LiAg (I41/amd): theory against experiment

Lattice constant c. Measurements give 8.283 Å (powder diffraction). Calculations give 8.102 Å with PBEsol and 6.049 Å with PBE.

Lattice constant a. Measurements give 3.961 Å (powder diffraction). Calculations give 3.97 Å with PBE and 3.913 Å with PBEsol.